| compound | space group | system | expt. | theory | remark | result |
|---|---|---|---|---|---|---|
| Na2BaCuGaSi3 | Pmn21 | - | - | r2SCAN | - | bulk modulus 36 GPa |
| monoclinic aluminum oxide (Al2O3) | C2/c, monoclinic | (111) face | Al2O3 (phase not stated): mean surface energy = 0.905 J/m² (face) | PBEsol | - | surface energy 1.4 J/m² |
| Ba2PdPt | P-3m1 | (10-12) surface | - | r2SCAN | - | surface energy 0.6 J/m² |
| monoclinic Gd1 Hf3 O24 Ta1 Ti7 | Pm, monoclinic | - | - | r2SCAN | the magnetic order is undecided | net moment 0.2 μB per atom |
| KLa2Te3 | Immm | (130) surface | - | r²SCAN+rVV10 | - | surface energy 0.5 J/m² |
| LaAgAl3 | I4mm | (001) surface | - | r2SCAN | - | surface energy 1.3 J/m² |
| monoclinic calcium lanthanum hafnium oxide (CaLa2HfO6) | P2_1/c, monoclinic | - | - | r²SCAN+U, scaled to measurement | - | energy of Mn²⁺'s emission from r2SCAN+U 1.89 eV |
| rhombohedral Be4 C2 N1 Sc1 | R3m, rhombohedral | - | - | HSE06 | - | computed least direct gap 2.70 eV |
| trigonal Bi2 Mn1 O14 Se2 Te1 (0001) surface | P-31c, trigonal | - | - | HSE06, as a correction to r²SCAN+rVV10 | - | ionisation energy by HSE06 10.34 eV; electron affinity by HSE06 at the most stable face 7.23 eV |
| Sc5Se4S | I4/m | - | - | r2SCAN | - | shear modulus 49 GPa; Young's modulus 123 GPa |
| rhombohedral Cl4 I2 La1 Y1 | R32, rhombohedral | - | - | r²SCAN+U ΔSCF, scaled to measurement | - | estimated energy of Ce³⁺'s lowest 4f-5d absorption 3.19 eV |
| tetragonal thorium palladium germanide (ThPd2Ge2) | I4/mmm, tetragonal | - | - | r2SCAN | - | net moment 0.0 μB per atom |
| orthorhombic tantalum molybdenum sulfide (Ta5Mo5S2) | Immm, orthorhombic | - | - | r²SCAN+rVV10 | - | net moment 0.0 μB per atom |
| L21 Co2VSn | - | - | - | r2SCAN | - | density 8.95 g/cm³; energy above competing phases -2 meV/atom; cohesive energy 4.43 eV/atom; states at Fermi level 0.91 per eV per atom |
| tetragonal actinium copper silicide (Ac3Cu4Si4) | P-4m2, tetragonal | - | - | r2SCAN | - | volume 21 Å³ per atom |
| triclinic C1 Mn12 P23 | P1, triclinic | - | - | r2SCAN | - | volume 14 Å³ per atom |
| CoGeTeO6 | P42nm | - | - | r²SCAN+U | - | bulk modulus 209 GPa |
| monoclinic gold aluminum fluoride (AuAlF8) | P2_1, monoclinic | - | - | r²SCAN+rVV10 | - | energy of formation -2.1 eV per atom |
| rhombohedral copper chromium oxide (CuCrO2) | R-3m, rhombohedral | - | bulk modulus = 156.7 GPa (powder, high-pressure X-ray diffraction) | r²SCAN+U | - | bulk modulus 174 GPa |
| cubic O12 Sb4 Si3 | I-43d, cubic | - | - | HSE06 | - | computed band gap 5.4 eV |
| Pa4N5Te3 | I4/mmm | - | - | r2SCAN | - | density 9.42 g/cm³; energy above competing phases 11 meV/atom; cohesive energy 6.42 eV/atom; states at Fermi level 0.19 per eV per atom |
| monoclinic titanium vanadium telluride (TiVTe4) | P2/m, monoclinic | - | - | r²SCAN+D4 | - | exfoliation energy 18.1 meV/Å²; exfoliation energy without the dispersion term 5.8 meV/Å² |
| orthorhombic copper fluoride (CuF2) | Pnnm, orthorhombic | - | CuF2 (P21/c): volume = 11.57 Å³/atom (diffraction) | r²SCAN+rVV10 | - | volume 12 Å³ per atom |
| rhombohedral O11 S2 Sb2 | R32, rhombohedral | - | - | r²SCAN+rVV10 | - | bulk modulus 48 GPa |
| Ta5W17GeSb | I4mm | (001) surface | - | RPBE | - | adsorption energy of O by RPBE 0.02 eV |
| AgAsO2F2 | Cmmm | (010) surface | - | r2SCAN | - | surface energy 0.3 J/m² |
| orthorhombic niobium tin selenide (Nb6SnSe) | Pmma, orthorhombic | - | - | r2SCAN | - | computed band gap 0.0 eV |
| Ni2SnSb | P-6m2 | - | - | r²SCAN+rVV10 | - | density 8.85 g/cm³; energy above competing phases -10 meV/atom; cohesive energy 4.30 eV/atom; states at Fermi level 0.48 per eV per atom |
| tetragonal cesium zinc bromide (Cs3ZnBr5) | I4/mcm, tetragonal | - | - | HSE06 | - | computed least direct gap 5.00 eV |
| tetragonal actinium indium telluride (AcInTe) | P4/nmm, tetragonal | - | - | PBEsol | - | net moment 0.0 μB per atom |
| rhombohedral aluminum titanium vanadium oxide (Al2TiV3O8) | R-3m, rhombohedral | neutral O-site vacancy, O-rich | - | r2SCAN | - | defect formation energy 6.0 eV |
| rhombohedral Au3 S3 Sb1 | R3c, rhombohedral | - | - | r2SCAN | - | energy of formation -0.2 eV per atom |